Computed values

Crystal & Symmetry & System & Theory & Remark & Result & experimental value \\
\hline
rhombohedral TiTa3O6 & R-3 & Cl at the O position (4-fold site), 1/24 substitution & DFT-HSE06 & doubtful: the step to a band edge, which was taken from another method's bands, may not hold here & theoretical largest spacing between adjacent energy levels near the Fermi level 0.642 eV & - \\
trigonal NaLiBe2As2 & P-3m1 & neutral interstitial Be, periodic cell with 54 atoms & RS-DDH & - & theoretical largest spacing between adjacent energy levels near the Fermi level 1.550 eV; largest single-site spin moment (m_max) 0.000 μB & - \\
rhombohedral SnSSe & R3m & neutral H interstitial defect, periodic cell with 24 atoms & DFT-HSE06 & - & theoretical largest spacing between adjacent energy levels near the Fermi level 1.031 eV; theoretical energy gap between occupied and unoccupied states 0.000 eV & SnSSe (alloy, P-3m1): band gap 1.59 eV (nanostructure, diffuse reflectance) \\
rhombohedral ordered Mg0.2Zn0.8O & R3m & - & GW (G₀W₀@r2SCAN) & - & theoretical largest spacing between adjacent energy levels near the Fermi level 2.632 eV; theoretical energy gap between occupied and unoccupied states 2.632 eV & Mg0.2Zn0.8O (alloy, wurtzite, P63mc): optical gap 3.75 eV (film, 300 K, nominal composition, Mg fraction 0.1725 by EDX, Tauc plot of absorption) \\
GaAl3P3As & Amm2 & - & DFT-HSE06 & - & theoretical largest spacing between adjacent energy levels near the Fermi level 1.956 eV; theoretical energy gap between occupied and unoccupied states 1.956 eV & - \\
triclinic ordered Sn0.3125Ge0.125Si0.5625 & P1 & - & DFT-HSE06 & - & theoretical largest spacing between adjacent energy levels near the Fermi level 0.235 eV; theoretical energy gap between occupied and unoccupied states 0.235 eV & - \\
rhombohedral Mg2GaAl3O8 & R3m & N at the O position (next to 3 Al and 1 Mg), 1/32 substitution & DFT-HSE06 & - & theoretical largest spacing between adjacent energy levels near the Fermi level 2.356 eV; theoretical energy gap between occupied and unoccupied states 2.349 eV; net spin magnetization integrated over the cell 1 μB; largest single-site spin moment (m_max) 0.627 μB & - \\
monoclinic Zn6SeTe5 & Pm & neutral Zn vacancy (site 2 of 6), periodic cell with 24 atoms & optPBE-vdW & - & theoretical largest spacing between adjacent energy levels near the Fermi level 1.090 eV; theoretical energy gap between occupied and unoccupied states 0.000 eV & - \\
rhombohedral Cs5AuAs2 & R-3m & Ni at the Au position, 1/4 substitution & DFT-PBEsol & doubtful & theoretical largest spacing between adjacent energy levels near the Fermi level 0.303 eV & - \\
tetragonal Sr2AlNbO6 (strontium aluminum niobate) & I4/m & Cl at the O position (site 1 of 2), 1/24 substitution & DFT-HSE06 & - & theoretical largest spacing between adjacent energy levels near the Fermi level 4.356 eV; theoretical energy gap between occupied and unoccupied states 0.000 eV & - \\
rhombohedral KNa2ScBr6 & R3 & neutral Na vacancy (site 2 of 2), periodic cell with 40 atoms & DFT-HSE06 & - & theoretical largest spacing between adjacent energy levels near the Fermi level 3.814 eV; theoretical energy gap between occupied and unoccupied states 0.596 eV; net spin magnetization integrated over the cell 1 μB; largest single-site spin moment (m_max) 0.169 μB & - \\
kononovite (NaMgSO4F) & - & neutral O vacancy (site 1 of 2), periodic cell with 32 atoms & DFT-HSE06 & - & theoretical largest spacing between adjacent energy levels near the Fermi level 6.667 eV; theoretical energy gap between occupied and unoccupied states 6.667 eV & - \\
orthorhombic SrO2 (strontium peroxide) & Cmcm & - & M05 & - & theoretical largest spacing between adjacent energy levels near the Fermi level 5.099 eV; theoretical energy gap between occupied and unoccupied states 5.099 eV & - \\
GdCuOSe & P4/nmm & I substituting for Se, 1 in 8 & DFT-PBEsol & - & theoretical largest spacing between adjacent energy levels near the Fermi level 0.868 eV; theoretical energy gap between occupied and unoccupied states 0.000 eV & - \\
rhombohedral aluminium carbide & - & - & revM11 & - & theoretical largest spacing between adjacent energy levels near the Fermi level 7.139 eV; theoretical energy gap between occupied and unoccupied states 7.139 eV & band gap 3.0 eV (approximate value) \\
KMgCl3 & P4/mbm & Te substituting for Cl (4-fold site), 1 in 24 & DFT-HSE06 & - & theoretical largest spacing between adjacent energy levels near the Fermi level 2.484 eV; theoretical energy gap between occupied and unoccupied states 1.470 eV; net spin magnetization integrated over the cell 1 μB; largest single-site spin moment (m_max) 0.537 μB & - \\